{"formula": "tetragonal K2 S6 Ta1 V1", "sg": "P4/mmm", "xc": "SevenNet-0 (machine-learned potential)", "lowest optical phonon at the zone centre (negative if imaginary) [cm⁻¹]": -280.7}
{"formula": "trigonal ordered W0.5Mo0.5Se2", "sg": "P-3m1", "case": "+3% (0001) biaxial strain", "expt.": "unstrained W0.5Mo0.5Se2 (alloy, P63/mmc): smallest direct gap = 1.6 eV (80 K, reflectance)", "xc": "HSE06@PBE", "theoretical smallest direct gap [eV]": 1.603}
{"formula": "PHF2", "sg": "P212121", "case": "at 6 GPa", "xc": "r2SCAN+D3(BJ)", "volume [Å³ per atom]": 9.7}
{"formula": "rhombohedral Ba1 O1 Pb1 S1", "sg": "R3m", "xc": "GGA-PBE", "remark": "doubtful", "hole mass (harmonic mean over directions) [m_e]": 0.948}
{"formula": "trigonal ordered CdS0.5Se0.5", "sg": "P3m1", "case": "biaxially strained by -3.6% in the (0001) plane, cell otherwise fixed", "xc": "GGA-PBE", "energy relative to the unstrained cell [meV/atom]": 29.00, "mean in-plane stress, positive in tension [GPa]": -4.660}
{"formula": "orthorhombic Al1 Hf3 N1", "sg": "Cmcm", "case": "+1.5% (001) biaxial strain", "xc": "GGA-PBE", "longest distance from N to its first shell of neighbours [Å]": 2.264, "strain normal to the (001) plane [%]": -1.066}
{"formula": "zincblende gallium mononitride", "sg": "F-43m", "case": "+1.5% strain along [111], no Poisson relaxation", "expt.": "unstrained GaN (zincblende, F-43m): band gap = 3.23 eV (direct, modulated photoreflectance)", "xc": "GGA-PBE", "theoretical smallest direct gap [eV]": 1.603}
{"formula": "ZrNb2N3", "sg": "P-62m", "xc": "GGA-PBE", "formation energy [eV per atom]": -1.32}
{"formula": "monoclinic Fe4 Mn3 Ni1", "sg": "C2/m", "xc": "GGA-PBEsol", "density of states within about 0.2 eV of the Fermi level [states/eV per atom]": 1.323, "spin polarisation near the Fermi level [%]": 13.48, "largest spin moment on one atom [μB]": 2.295}
{"formula": "CoPdSi", "sg": "P-62m", "case": "spins ferromagnetic", "xc": "LDA", "density of states within about 0.4 eV of the Fermi level [states/eV per atom]": 0.828, "largest spin moment on one atom [μB]": 0.000}
{"formula": "trigonal Hg1 Mn1 S2", "sg": "P3m1", "xc": "LDA", "remark": "not the ground state", "bulk modulus [GPa]": 69}
{"formula": "rhombohedral ordered CdSe0.5Te0.5", "sg": "R3m", "case": "biaxially strained by +2% in the (0001) plane, cell otherwise fixed", "xc": "PBE+D3(BJ)", "energy relative to the unstrained cell [meV/atom]": 7.603, "mean in-plane stress, positive in tension [GPa]": 1.817}
{"formula": "w-boron nitride", "sg": "P63mc", "case": "+2% strain along [0001], no Poisson relaxation", "expt.": "BN (hexagonal (h-BN), P63/mmc): smallest direct gap = 6.4 eV (film, 300 K, photocurrent spectroscopy)", "xc": "non-SCC DFTB (tight binding)", "theoretical smallest direct gap [eV]": 7.960}
{"formula": "monoclinic Co1 F9 K1 Zn3", "sg": "Cc", "xc": "r²SCAN", "magnetic moment [μB per atom]": 0.21}
{"formula": "Se8 Ti1 V1 Zr2", "case": "sheet", "xc": "GGA-PBE", "remark": "doubtful", "density of states within about 0.2 eV of the Fermi level [states/eV per atom]": 0.391}
{"formula": "KB2C6", "sg": "Amm2", "case": "+1% uniaxial strain along [010]", "xc": "GGA-PBE", "theoretical band gap [eV]": 0.00}